First-principles data

According to r²SCAN+D3(BJ), ZrSnS2Se2 (space group Cm) (remark: without LO-TO splitting) has a highest phonon wavenumber at q = 0 (without LO–TO splitting) of 317 cm⁻¹.

At the PBEsol level, orthorhombic Zn6Au2CuNb3 (space group Cmmm) shows a bulk modulus K of 151 GPa.

According to r²SCAN, PdCu7 (space group Fm-3m) has a mean atomic volume of 12 Å³ per atom.

At the PBEsol level, rhombohedral PtTi2N (space group R-3m) shows a mean atomic volume of 12 Å³ per atom.

According to PBEsol+SOC, L10 IrTa (+1.5% strain applied along the [100] axis) has a DOS near EF (about ±0.2 eV) of 0.769 states/eV per atom and a ⟨vF⟩ of 5.979 10⁵ m/s.

At the LDA (VWN) level, tetragonal CrMoN (space group P4/nmm) (constrained to the NbCrN lattice) shows a DOS near EF (about ±0.2 eV) of 0.594 states/eV per atom.

According to PBEsol, orthorhombic Al2Na2Po3Te (space group Fmm2) has an electron band mass of 0.25 m₀.

In experiments on CoFe0.5Al0.5 (Pm-3m), the ordered moment is 2.68 μB (film, 10 nm, for Fe, 300 K, XMCD sum rules). At the HSE06 level, cubic AlFeCo2 (space group Fm-3m) (-1% biaxial strain parallel to (001)) shows a DOS near EF (about ±0.2 eV) of 0.286 states/eV per atom, a spin polarization ratio near the Fermi energy of -1.28 %, a largest local magnetic moment (spin contribution) of 3.165 μB, a strain-induced change in total energy of 1.359 meV/atom and a direction-averaged in-plane stress σip (positive for tension) of -2.629 GPa.

At the GW (G₀W₀@HSE06) level, Pb2GeSe2Te (space group P3m1) shows a computed band gap of 1.1 eV.

At the PBEsol level, tetragonal HgNa2SiS4 (space group I-42m) shows a mean atomic volume of 24 Å³ per atom.

At the HSE06 level, LiBaScP2 (space group I-4m2) shows a computed Eg (direct) of 1.698 eV and a hole conductivity effective mass (directional harmonic mean) of 0.634 m₀.

At the MACE-MPA-0 (machine-learned potential) level, Y2ScIn3Se6 (space group C2/m) shows a bulk modulus K of 33 GPa.

According to PBEsol, rhombohedral Mn2Hg2CdO5 (space group R3m) has an E_form of -0.8 eV/atom.

At the PBEsol level, Au2AgCuIn2 (space group C2) shows a bulk modulus K of 108 GPa.

According to PBEsol, orthorhombic Be4Ra2AsP3 (space group Amm2) has a polycrystalline transverse sound velocity of 2.942 km/s and a ΘD (elastic) of 365.0 K.

According to r²SCAN, tetragonal InNaK2F6 (space group I4/m) has a computed band gap of 6.4 eV.

According to HSE06, hexagonal TlIn2RbSe4 (space group P-6m2) (+1% biaxial strain parallel to (10-10)) has a computed Eg (direct) of 1.702 eV.

According to rev-vdW-DF2, cubic Al4TaZr (space group F-43m) has a DOS near EF (about ±0.2 eV) of 0.443 states/eV per atom.

At the optPBE-vdW level, tetragonal ZrHfSi2As2 (space group P4mm) shows a mean atomic volume of 18 Å³ per atom.

According to MACE-MPA-0 (machine-learned potential), orthorhombic Cu2Cs2Cl2IBr (space group Amm2) has an E_form of -1.2 eV/atom.

According to MACE-MPA-0+D3(BJ) (machine-learned potential), cubic Sc2CdO4 (space group Fd-3m) has an E_form of -3.0 eV/atom.

According to EAM (force field), tetragonal Pd3W (space group I4/mmm) (remark: without LO-TO splitting) has a highest phonon wavenumber at q = 0 (without LO–TO splitting) of 195 cm⁻¹.

According to PBEsol, TiNbCu2 (space group P4/mmm) has a frequency of the lowest Γ-point optical mode (negative values denote imaginary frequencies) of 89.49 cm⁻¹, a phonon contribution to the basal-plane electrical resistivity at room temperature of 18.08 uOhm cm, a phonon-limited resistivity along the c axis at room temperature of 26.66 uOhm cm, an EPC constant λ of 0.797 and an electron mean free path λ (300 K) of 3.714 nm.

According to LDA (VWN), MoNiRu (space group P-6m2) (on the lattice of MoNiCu) has a magnetic moment per atom of 0.0 μB per atom.

At the HSE06 level, monoclinic GaAl2InN2Sb2 (space group Pm) shows an E_form of -0.2 eV/atom.

At the PET-OMat-S (machine-learned potential) level, KNaLiAs (space group R3m) shows an elastic tensor component C44 of 5.71 GPa, a VRH Poisson's ratio of 0.207, an isotropic aggregate VP of 3.822 km/s, a polycrystalline transverse sound velocity of 2.322 km/s and a ΘD (elastic) of 249.3 K.

At the r²SCAN+D3(BJ) level, orthorhombic Zr2Br5Cl (space group Amm2) shows an a of 6.236 Å, a lattice constant b of 11.74 Å, a unit-cell parameter c of 6.662 Å, a volumetric mass density of 4.205 g/cm3, a mean nearest-neighbour distance of 2.638 Å and a mean interatomic distance between zirconium and its 8 nearest neighbouring atoms of 2.783 Å.

According to HSEsol, tetragonal Cu2Zr3 (space group I4/mmm) (P = 4 GPa) has a mean atomic volume of 18 Å³ per atom.

At the HSE06 level, tetragonal Cu2LuLaO2Te2 (space group P4mm) shows a computed Eg (direct) of 2.135 eV, a hole conductivity effective mass (directional harmonic mean) of 0.385 m₀, an arithmetic mean of the Voigt and Reuss shear moduli of 26.62 GPa, a Hill-averaged Young's modulus of 71.46 GPa, an elastic tensor component C11 of 155.0 GPa and an elastic tensor component C12 of 42.89 GPa.

Experiment gives unstrained Si (BC8, Ia-3) a band gap of 0.03 eV (direct). At the LDA level, BC8 Si (+1% biaxial strain in (111), no Poisson relaxation) shows a computed band gap of 0.0 eV.

According to EAM (force field), rhombohedral Ag3Ni2 (space group R-3m) has a mean atomic volume of 15 Å³ per atom.

According to r²SCAN, cubic AgBC4N4 (space group P-43m) (+1.5% strain applied along the [111] axis) has a low-frequency dielectric constant of 3.